Simulation summary

Crystal; Symmetry; Functional; Remark; Result; measured
SrCu2O3; Cmmm; r²SCAN; -; "dω/dP of the highest-frequency phonon 3.9 cm-1/GPa; mode Grüneisen parameter of the highest-frequency phonon 0.58; minimum of −∂ln ωi/∂ln V over modes with ωi ≥ 50 cm-1 -0.5; B0 90 GPa"; -
alpha-copper(II) niobate; -; r²SCAN; -; "dω/dP of the highest-frequency phonon 2.9 cm-1/GPa; mode Grüneisen parameter of the highest-frequency phonon 0.38; B0 116 GPa"; -
ScRuP; P-62m; r²SCAN; -; "dω/dP of the highest-frequency phonon 3.3 cm-1/GPa; mode Grüneisen parameter of the highest-frequency phonon 1.64; minimum of −∂ln ωi/∂ln V over modes with ωi ≥ 50 cm-1 1.34; B0 186 GPa"; -
zircon-type scandium orthovanadate; -; r²SCAN; -; "dω/dP of the highest-frequency phonon 5.6 cm-1/GPa; mode Grüneisen parameter of the highest-frequency phonon 0.98; minimum of −∂ln ωi/∂ln V over modes with ωi ≥ 50 cm-1 -7.8; B0 164 GPa"; bulk modulus = 178 GPa (zircon, 300 K, high-pressure powder XRD)
TiNi₄GeO₈; F4̄3m; r2SCAN+U; -; "dω/dP of the highest-frequency phonon 4.4 cm-1/GPa; mode Grüneisen parameter of the highest-frequency phonon 1.15; minimum of −∂ln ωi/∂ln V over modes with ωi ≥ 50 cm-1 0.05; B0 201 GPa"; -
chromium aluminium carbide MAX phase; -; r²SCAN; -; "dω/dP of the highest-frequency phonon 3.8 cm-1/GPa; mode Grüneisen parameter of the highest-frequency phonon 0.94; minimum of −∂ln ωi/∂ln V over modes with ωi ≥ 50 cm-1 0.94; B0 164 GPa"; bulk modulus = 166 GPa (compression in a diamond-anvil cell)
Ta₂ThO₇; C2/m; r²SCAN; -; "dω/dP of the highest-frequency phonon 5.3 cm-1/GPa; mode Grüneisen parameter of the highest-frequency phonon 1.18; minimum of −∂ln ωi/∂ln V over modes with ωi ≥ 50 cm-1 -0.97; B0 182 GPa"; -
In₂Zn₄O₇; P6₃/mmc; r²SCAN; -; "dω/dP of the highest-frequency phonon 7.0 cm-1/GPa; mode Grüneisen parameter of the highest-frequency phonon 1.43; minimum of −∂ln ωi/∂ln V over modes with ωi ≥ 50 cm-1 -0.9; B0 150 GPa"; -
Gd3AlC; Pm-3m; r²SCAN; In frozen waves, with the same functional and other k-points, the mode nearest to the one at 255 cm⁻¹ lies at 270, so that frequency is doubtful; "dω/dP of the highest-frequency phonon 4.7 cm-1/GPa; mode Grüneisen parameter of the highest-frequency phonon 1.38; minimum of −∂ln ωi/∂ln V over modes with ωi ≥ 50 cm-1 -1.0; B0 75 GPa"; -
CuLi₆B₄O₁₀; P1̄; r²SCAN; -; "dω/dP of the highest-frequency phonon 7.3 cm-1/GPa; mode Grüneisen parameter of the highest-frequency phonon 0.26; minimum of −∂ln ωi/∂ln V over modes with ωi ≥ 50 cm-1 -0.5; B0 54 GPa"; -
ordered Mg₀.₇₅Cd₀.₂₅Te; P4̄3m; r2SCAN+rVV10; -; "dω/dP of the highest-frequency phonon 8.2 cm-1/GPa; mode Grüneisen parameter of the highest-frequency phonon 1.19; minimum of −∂ln ωi/∂ln V over modes with ωi ≥ 50 cm-1 -2.4; B0 40 GPa"; -
orthorhombic strontium hafnium oxide; Pnma; r²SCAN; -; "dω/dP of the highest-frequency phonon 5.5 cm-1/GPa; mode Grüneisen parameter of the highest-frequency phonon 1.12; minimum of −∂ln ωi/∂ln V over modes with ωi ≥ 50 cm-1 0.33; B0 167 GPa"; -